Calculated properties

According to rigid-ion Morse (force field), SnO2 (P6422) has a V/N of 24.0 Å³/atom. As measured, SnO2 (P42/mnm) has a volume of 11.91 Å³/atom (diffraction).